Within r²SCAN, PtBe4Al (space group F-43m) is found to have an average volume per atom of 9.9 Å³/atom.
Na2 S3 (space group #62) was studied in r2SCAN+rVV10, where its average volume per atom equals 21.0 Å³/atom.
F3 O3 Ta2 (space group #15) was studied in r²SCAN, where its average volume per atom equals 15.5 Å³/atom.
Within r²SCAN, B4 P4 Zn1 (space group #166) is found to have an average volume per atom of 12.7 Å³/atom.
SrIr2As2 (space group P4/nmm) was studied in r²SCAN, where its average volume per atom equals 18.8 Å³/atom.
Within r²SCAN, O4 Ru1 Ti1 (space group #65) is found to have an average volume per atom of 10.6 Å³/atom.
Ba16 Ni1 Si29 Zn2 (space group #25) was studied in r2SCAN+rVV10, where its average volume per atom equals 24.9 Å³/atom.
Ga (space group #225) was studied in r²SCAN, where its average volume per atom equals 17.9 Å³/atom. Experimentally, Ga (Cmcm) has a volume of 18.68 Å³/atom (257 K, diffraction).
Within r²SCAN, (H3O)2TeCl6 (space group R-3) is found to have an average volume per atom of 18.0 Å³/atom.
Within r2SCAN+rVV10, Lu1 Mn2 Pb1 Te8 (space group #38) is found to have an average volume per atom of 31.4 Å³/atom.
Within r²SCAN, Ba4 In1 Pt11 (space group #166) is found to have an average volume per atom of 25.0 Å³/atom.
Within r²SCAN, Hg1 P4 Sn2 Zn1 (space group #82) is found to have an average volume per atom of 24.0 Å³/atom.
Within r²SCAN, Cu2HgSiSe4 (space group Pmn21) is found to have an average volume per atom of 22.5 Å³/atom.
Pa2SnN2 (space group I4/mmm) was studied in r²SCAN, where its average volume per atom equals 19.2 Å³/atom.
Within r2SCAN+rVV10, Ge4Te3Se (space group R3m) is found to have an average volume per atom of 26.4 Å³/atom.
Within HSE06, Ba3 Cd1 O12 Ti4 (space group #229) is found to have an average volume per atom of 12.2 Å³/atom.
Within rev-vdW-DF2, As4 Cd1 Sn2 Zn1 (space group #82) is found to have an average volume per atom of 27.2 Å³/atom.
Be2 Se4 Si1 (space group #82) was studied in r²SCAN, where its average volume per atom equals 20.1 Å³/atom.
Ba1 I2 O6 (space group #5) was studied in r2SCAN+rVV10, where its average volume per atom equals 18.8 Å³/atom.
Bi1 F6 N1 O1 (space group #1) (treated as non-magnetic) was studied in r2SCAN+rVV10, where its average volume per atom equals 13.5 Å³/atom.
Within r²SCAN, Al1 Ir3 Si3 (space group #92) is found to have an average volume per atom of 15.0 Å³/atom.
Within r2SCAN+rVV10, Au1 Sb1 Te1 (space group #2) is found to have an average volume per atom of 27.2 Å³/atom.
Within r²SCAN, B1 SrTe is found to have an average volume per atom of 37.7 Å³/atom.
Ge1 K2 Mg1 O4 (space group #29) was studied in r2SCAN+rVV10, where its average volume per atom equals 15.1 Å³/atom.
Ca1 La1 Y2 (space group #166) was studied in r²SCAN, where its average volume per atom equals 36.2 Å³/atom.
Within HSE06, NbSbO5 (space group C2/m) is found to have an average volume per atom of 13.6 Å³/atom.
Within r2SCAN+U+rVV10, Br2 Mn1 Pb1 S1 (space group #63) is found to have an average volume per atom of 25.9 Å³/atom.
Ba3 Cu2 Se8 Sn2 (space group #122) was studied in HSE06, where its average volume per atom equals 29.7 Å³/atom.
Within r²SCAN, Ba6 Gd2 O18 Os3 (space group #12) is found to have an average volume per atom of 14.8 Å³/atom.
Within r2SCAN+rVV10, As1 Sb1 Se3 (space group #14) is found to have an average volume per atom of 27.5 Å³/atom.
Within r²SCAN, Bi2 Lu6 Mg1 Na1 Te6 (space group #156) is found to have an average volume per atom of 29.5 Å³/atom.
Ba1 Pt3 Zn2 (space group #65) was studied in optB86b-vdW, where its average volume per atom equals 19.1 Å³/atom.